{"compound": "rhombohedral Mn3SnTe4", "space_group": "R-3m", "method": "r2SCAN+rVV10", "atomic volume [A^3/atom]": 26}
{"compound": "hexagonal YPd3H", "space_group": "P6_3/mmc", "method": "r²SCAN", "atomic volume [A^3/atom]": 15}
{"compound": "monoclinic KTlO", "space_group": "C2/m", "method": "vdW-DF3-opt2", "atomic volume [A^3/atom]": 23, "experimental value": "volume 23.41 Å³/atom (diffraction)"}
{"compound": "rhombohedral nitrosonium hexafluorophosphate ((NO)(PF6))", "space_group": "R3", "method": "rev-vdW-DF2", "atomic volume [A^3/atom]": 12}
{"compound": "monoclinic Mg2TaN3", "space_group": "Cc", "method": "r²SCAN", "atomic volume [A^3/atom]": 10}
{"compound": "tetragonal LaAcTe", "space_group": "I4/mmm", "method": "r2SCAN+rVV10", "atomic volume [A^3/atom]": 34}
{"compound": "Ag2Mo2O7", "space_group": "P-1", "method": "r²SCAN", "atomic volume [A^3/atom]": 13, "experimental value": "volume 13.36 Å³/atom (diffraction)"}
{"compound": "TlNbO3", "space_group": "Pm-3m", "method": "r²SCAN", "atomic volume [A^3/atom]": 13}
{"compound": "orthorhombic K2CuBAs2", "space_group": "Cmcm", "method": "r²SCAN", "atomic volume [A^3/atom]": 30}
{"compound": "AgWO3(OH)·H2O", "space_group": "P21", "method": "r²SCAN", "atomic volume [A^3/atom]": 11}
{"compound": "cubic TlBa2NbO6", "space_group": "Fm-3m", "method": "r²SCAN", "atomic volume [A^3/atom]": 15}
{"compound": "takedaite (calcium orthoborate)", "method": "r2SCAN+rVV10", "atomic volume [A^3/atom]": 11, "experimental value": "volume 11.59 Å³/atom (diffraction)"}